| Formula | Symmetry | System | Functional | Result | expt. |
|---|---|---|---|---|---|
| ZrPtAg2 | Cmcm | - | HSE06 hybrid DFT | calculated bandgap energy 0.00 eV | - |
| FeO | P42/mmc | on the lattice of CuO | r²SCAN+SOC | magnetization M 1.98 Bohr magnetons per atom | - |
| ScIn3GaN5 | R3m | -2.25% biaxial strain in the (0001) plane | r2SCAN meta-GGA | lowest zone-centre optic mode frequency (negative when imaginary) 48.19 cm-1 | - |
| CsNdO2 | R-3m | - | SevenNet-l3i5 (machine-learned potential) | mean atomic volume 20.7 Å³ per atom | CsNdO2 (P63/mmc): volume 20.03 Å³/atom (diffraction) |